Simulation summary

CsAuO2 in Cmcm, No. 63 was studied in r²SCANh, where its magnetization M equals 0.00 μB per atom.

Within r²SCAN+rVV10, Hg2PO3F in Ibam, No. 72 is found to have a cell volume per atom of 17.3 Å3/atom. As measured, it has a volume of 17.48 Å³/atom (298 K, diffraction).

Within r²SCAN+rVV10, Cs2LiFeO4 in I-4, No. 82 is found to have a calculated band-gap energy of 0.47 eV.

Within r²SCAN+D4, SbBO3 in Pc, No. 7 is found to have a heat of formation of -1.95 eV/atom.

Cd2B2O5 in P-1, No. 2 was studied in GGA-PBE, where its cell volume per atom equals 12.2 Å3/atom. In experiments on Cd2B2O5 (P-1), the volume is 11.68 Å³/atom (293 K, diffraction).

Within r²SCAN+U, NiVCl6 in R-3, No. 148 is found to have a highest magnetic moment on any atom of 1.66 Bohr magnetons, a μ0M of 0.00 T and an energy change from FM to the most stable non-FM ordering of -15 meV per magnetic atom.

BaSrLuTaO6 in I-4, No. 82 was studied in r2SCAN meta-GGA, where its calculated minimum direct band gap equals 4.18 eV.

Within r²SCAN+U, Cr3O4 in I41/amd is found to have a theoretical density of 5.02 g/cm^3.

TiV3 in Fm-3m was studied in GGA-PBE, where its magnetization M equals 0.00 μB per atom.

CaHg2F6 in P-62m, No. 189 was studied in HSE06 hybrid DFT, where its calculated minimum direct band gap equals 3.72 eV.

Tl2InBSe6 in P1, No. 1 was studied in r²SCAN+rVV10, where its heat of formation equals -0.36 eV/atom.

Zn2CoSe3·8H2O in P21, No. 4 was studied in r²SCAN+rVV10 (remark: the magnetic order is undecided), where its magnetization M equals 0.00 μB per atom.

FeI2 in P-3m1, No. 164 was studied in r²SCAN+rVV10, where its heat of formation equals -0.31 eV/atom. Experimentally, it has a formation enthalpy of -25 kcal/mol (298 K).

Within r²SCAN+U+rVV10, Cs2CuVCl6 in P-3m1 (remark: the magnetic order is undecided) is found to have a magnetization M of 0.20 μB per atom.

Within r2SCAN meta-GGA, YPdSb in P63mc is found to have a theoretical density of 7.80 g/cm^3, a decomposition energy ΔEd (compound minus competing phases) of 56 meV per atom, an atomization energy per atom of 4.78 eV/atom and a N(EF) of 0.07 per eV per atom.

Within HSE06 hybrid DFT, LaMg3N3 in P-31m, No. 162 is found to have a calculated band-gap energy of 2.64 eV.

Within r²SCAN+rVV10, Ca2Eu2Sb2O in I4/mmm is found to have a G of 37 GPa and an E of 90 GPa.

AgReO4 in I41/a, No. 88 (gap: HSE06, wavelength: 1550, thickness: 500) was studied in HSE06 (with r²SCAN's spin-orbit coupling added), where its calculated Eg^SOC equals 3.53 eV and its calculated direct–fundamental bandgap difference ΔEg with spin-orbit coupling (SOC) equals 0.11 eV.

TaW2Co3P3 in Amm2, No. 38 was studied in GGA-PBE, where its cell volume per atom equals 12.5 Å3/atom.

FeVF8 in P21, No. 4 (transition: Néel) was studied in PBE force theorem, where its Curie–Weiss temperature from the magnetic force theorem equals -844 K, its magnon bandwidth from the magnetic force theorem equals 116 meV and its spin-wave velocity (magnetic force theorem) equals 45.4 km/s.

LiCrS2 in I41/amd, No. 141 was studied in HSE06 hybrid DFT, where its calculated minimum direct band gap equals 1.64 eV.

Within r2SCAN meta-GGA, Zr3Mn2 in I4/mmm, No. 139 is found to have a highest magnetic moment on any atom of 3.69 Bohr magnetons, a μ0M of 0.00 T, an abs((N_↑ − N_↓)/(N_↑ + N_↓)) at EF of 0.0 % and an energy change from FM to the most stable non-FM ordering of -27 meV per magnetic atom.

MoPt2 in Immm, No. 71 was studied in a calculation of the electrons' pair interaction (RPA screening on LDA's bands), where its dimensionless screened Coulomb repulsion μ equals 0.24.

Ti8Ru3Si5 in I422 was studied in r2SCAN meta-GGA, where its cell volume per atom equals 14.8 Å3/atom.